We ran r²SCAN on Ca3Pd4Sn2 [C2/m] and found that its lattice constant a is 10.36 Å, its lattice constant b is 4.529 Å, its lattice constant c is 8.779 Å, its density is 6.378 g/cm³, its mean distance to the nearest neighbour is 2.788 Å and its β of the conventional cell is 97.83 °.
When VS (vanadium monosulfide) [No. 187] is calculated with r²SCAN, the lattice constant a is 3.142 Å and the lattice constant c is 3.070 Å.
When In substituting for Cd (site 2 of 6) in CdO [P3m1] (1 in 24) is calculated with r²SCAN, the lattice constant a is 3.618 Å, the lattice constant c is 17.26 Å, the mean distance from the doped site to its 4 nearest neighbours is 2.085 Å and the change in volume per atom is 0.063 %.
We ran r²SCAN on Bi-site P in BaAgBi [No. 194] (1 in 8) and found that its lattice constant a is 4.922 Å, its lattice constant c is 9.316 Å, its mean distance from the doped site to its 3 nearest neighbours is 2.580 Å and its change in volume per atom is -2.618 %.
We ran r2SCAN+rVV10 on WTlOBr4 [No. 12] and found that its lattice constant a is 12.99 Å, its lattice constant b is 3.794 Å, its lattice constant c is 7.782 Å, its density is 6.600 g/cm³, its mean distance to the nearest neighbour is 2.453 Å and its mean distance from Tl to its 8 nearest neighbours is 3.340 Å.
Measurements on Lu2Si2O7 (C2/m) find a = 6.762, b = 8.835, c = 4.711 Å (293 K, X-ray diffraction, on the paper's own axes). We ran r²SCAN on Lu2Si2O7 (lutetium pyrosilicate) [No. 12] and found that its lattice constant a is 6.758 Å, its lattice constant b is 8.831 Å and its lattice constant c is 4.727 Å.
Experimentally, URuGa5 (P4/mmm) has c = 6.8 Å (HoGa5Co type). When URuGa5 [No. 123] is calculated with PBEsol (remark: not the ground state), the lattice constant a is 4.283 Å and the lattice constant c is 6.663 Å.
When Ga-site Zn in Mg5GaSn [No. 123] (1 in 8) is calculated with r²SCAN, the lattice constant a is 4.643 Å, the lattice constant c is 7.143 Å, the mean distance from the doped site to its 8 nearest neighbours is 2.739 Å and the change in volume per atom is -0.153 %.